Benchmark for C4H14N2O7S2Zn (P-1)

Volume: experiment: 9.02 Å³/atom (296 K, diffraction) | calculated: r²SCAN+rVV10 8.63 Å³/atom